tetragonal GaAu₂MgBa [#119]
functional: vdW-DF-C09
density of states within about 0.2 eV of the Fermi level: 0.496 states/eV per atom

ilmenite-type SnCaO₃, Hf(Sn), on 1 of 8 sublattice sites
functional: PBEsol
calculated widest gap near the Fermi level: 3.197 eV
calculated gap between filled and empty levels: 3.197 eV
expt.: undoped SnCaO3 (R-3): band gap 4.4 eV (powder, optical absorption)

Bi2Sb2SeSTe4, sheet
functional: LDA
calculated band gap: 0.64 eV

SrBi2Al2O7 [R32], Si substituting for Bi, 1 in 8
functional: TASK
net spin moment of the cell: 0.997 μB
largest spin moment on one atom: 0.261 μB

rhombohedral HgCd₅Te₆ [#146], Vac(Te)⁰ (site 3 of 4), 24 atoms per supercell, pure elements as reference
functional: r²SCAN+rVV10
remark: doubtful: it includes the strain energy of another functional's geometry
defect formation energy: 2.41 eV

AuAsTe [C2/m], (100) surface, 17.7 Å film
functional: HSE06
calculated band gap: 0.00 eV

trigonal K₂RbI₃ [#164], Vac(I)⁰ (next to 3 K and 3 Rb), 24 atoms per supercell, pure elements as reference
functional: r2SCAN
defect formation energy: 4.04 eV

rhombohedral Ni₂Se₃(0001) surface [#167], 5.2 Å thick film
functional: LDA
remark: doubtful: it includes the strain energy of another functional's geometry
surface energy: 0.81 J/m2

FeCoPtNi [I-4m2], (100) surface, 7.3 Å film
functional: MS-B86bl
density of states within about 0.2 eV of the Fermi level: 0.805 states/eV per atom
spin polarisation near the Fermi level: -60.61 %
largest spin moment on one atom: 3.165 μB

rhombohedral SnPd₄Sc₂Mg(112̄0) surface [#166], 9.1 Å thick film
functional: HISS
remark: doubtful: it includes the strain energy of another functional's geometry
surface energy: 1.25 J/m2

orthorhombic AlGa₂Hf₂(100) surface [#43], 11.6 Å thick film
functional: HSE03
remark: doubtful: it includes the strain energy of another functional's geometry
surface energy: 1.75 J/m2

tetragonal Al₂Cr(001) surface [#141], 11.5 Å thick film
functional: HISS
work function: 4.49 eV

trigonal GaCoY [#157], Al(Ga), on 1 of 9 sublattice sites
functional: r2SCAN
change in volume per atom: 0.062 %

tetragonal Ru₂MgGe₂ [#139], Mn(Ru), on 1 of 10 sublattice sites
functional: MACE-MPA-0 (machine-learned potential)
substitution energy: 0.35 eV

monoclinic AgKRbP [#11], Vac(P)⁰, 32 atoms per supercell, pure elements as reference
functional: r2SCAN
remark: doubtful
defect formation energy: 3.16 eV

cubic CoRh₇ [#225], Vac(Co)⁰, 32-atom supercell, Rh-rich conditions
functional: HSE06
remark: not the ground state; doubtful: it includes the strain energy of another functional's geometry
defect formation energy: 2.39 eV

NaGaSi [P-3m1]
functional: vdW-DF-cx
calculated widest gap near the Fermi level: 0.293 eV
calculated gap between filled and empty levels: 0.293 eV

stannite SnZnAg₂S₄, Cu(Ag), on 1 of 8 sublattice sites
functional: HSE06
calculated widest gap near the Fermi level: 1.296 eV
calculated gap between filled and empty levels: 1.296 eV

Hf3ZrRh4Cu4Zn4 [I222]
functional: r2SCAN
density: 10.83 g/cm³
mean distance to the nearest neighbour: 2.724 Å
lattice constant a: 5.638 Å
lattice constant b: 7.498 Å
lattice constant c: 11.27 Å
mean distance from Hf to its 12 nearest neighbours: 2.760 Å

chalcostibite CuSbS₂, Ru(Cu), on 1 of 8 sublattice sites
functional: r²SCANh
calculated widest gap near the Fermi level: 0.531 eV
calculated gap between filled and empty levels: 0.531 eV
net spin moment of the cell: 1 μB
largest spin moment on one atom: 0.637 μB
expt.: CuSbS2 (Pnma): optical gap 1.5 eV (surface oxidised to antimony oxide, optical measurements)

cubic Cu₄PdTa [#216], Pt(Pd), on 1 of 4 sublattice sites
functional: HSE06
substitution energy: -0.66 eV

Pd20Te7 [R-3], I substituting for Te (12-fold site), 1 in 14
functional: r2SCAN
substitution energy: 1.35 eV

Zn2SnGeW2O12 [P-3]
functional: SevenNet-0 (machine-learned potential)
shear modulus (Hill average): 69.88 GPa
Young's modulus (Hill average): 184.5 GPa
highest zone-centre vibration of the computed cell: 805.3 cm⁻¹
energy of mixing from ZnSnWO6 and ZnGeWO6 in the P-31c structure: -1.950 meV/atom
Poisson's ratio (Hill average): 0.320
longitudinal speed of sound in a polycrystal: 6.003 km/s

tetragonal ScY₂Mg [#123]
functional: r2SCAN
lattice constant a: 3.661 Å
lattice constant c: 8.542 Å
density: 3.584 g/cm³
mean distance to the nearest neighbour: 3.352 Å
shortest distance between two atoms: 3.348 Å